Simulation summary

rSCAN gives a sheet of WSe2 a lowest optical phonon at the zone centre (negative if imaginary) of 174.1 cm⁻¹.
PBEsol gives orthorhombic YScAlN3 in Imm2 (at 4 GPa) (remark: doubtful) a mean electron mass of 0.27 electron masses.
PBEsol gives Pd2MgNiO4 in C2/m (remark: doubtful: it includes the strain energy of another functional's geometry) an energy of formation of -1.13 eV per atom.
r²SCAN gives monoclinic HfTiTa2Si8 in Pm (-3.6% (001) biaxial strain) a volume of 14.4 Å³ per atom.
rev-vdW-DF2 gives orthorhombic tungsten pentoxide (W2O5) in Cmmm an energy of formation of -2.20 eV per atom. Measurements on W2O5 (phase not stated) find a formation enthalpy of -2.1013 eV/atom.
r²SCAN gives tetragonal MnFe2Ga in I4/mmm (+2.25% (001) biaxial strain) a net moment of 0.85 μB per atom.
PBE+D3 gives P4O3S3 in C2 a mean electron mass of 0.67 electron masses.
PW91 gives trigonal Ga4N3As in P3m1 a calculated band gap of 0.00 eV.
LDA gives TiSn3S4Se4 in P3m1 (-1% uniaxial strain along [0001]) (remark: doubtful: the gap is so narrow that the bands may be crossed or inverted) a calculated band gap of 0.02 eV.
PBE predicts that fluorite-type PtGa2 has a density of states within about 0.2 eV of the Fermi level of 0.417 states/eV per atom and a mean Fermi velocity of 9.905 10⁵ m/s.
PBE gives cubic SrVO3 (at 12 GPa) (remark: doubtful) a largest spin moment on one atom of 0.242 μB.
PBE gives cubic titanium orthosilicate (TiSiO4) in F-43m an energy of formation of -2.90 eV per atom.
PBEsol gives trigonal NiZn5O6 in P3m1 (-1% (0001) biaxial strain) a strain normal to the (0001) plane of 1.190 %.
WC gives orthorhombic HfTaSi in Ima2 a calculated band gap of 0.00 eV.
PBE predicts that monoclinic ordered Sc0.5Al0.5N in Cm (-1.5% (010) biaxial strain) has a volume of 12.2 Å³ per atom.
r²SCAN gives ZnSiN2 in R3m a hole mass (harmonic mean over directions) of 0.682 m_e.
vdW-DF-cx gives MnFe2 in C2/m (remark: doubtful) a net moment of 0.00 μB per atom.
PBEsol predicts that AuCd in P-6m2 has a volume of 18.1 Å³ per atom. In the lab, AuCd (Pm-3m) shows a volume of 18.30 Å³/atom (diffraction).
PBE+D3(BJ) predicts that trigonal MoSSe in P-3m1 has an energy relative to the P3m1 order of 1.418 meV/atom.
LDA gives platinum (Pt) a volume of 14.7 Å³ per atom. Experiment gives Pt (Fm-3m) a volume of 15.09 Å³/atom (diffraction).
PW91 predicts that Au2In2SSe3 in C2 (remark: doubtful) has a hole mass (harmonic mean over directions) of 0.414 m_e.
PBE gives InAlNSb in P3m1 a bulk modulus of 63 GPa.
PBEsol gives Y2Pd2Pb in P4/mbm a volume of 21.8 Å³ per atom. When it is measured, the volume is 21.95 Å³/atom (diffraction).
RPBE predicts that silver (Ag) has a density of states within about 0.2 eV of the Fermi level of 0.271 states/eV per atom and a mean Fermi velocity of 14.12 10⁵ m/s.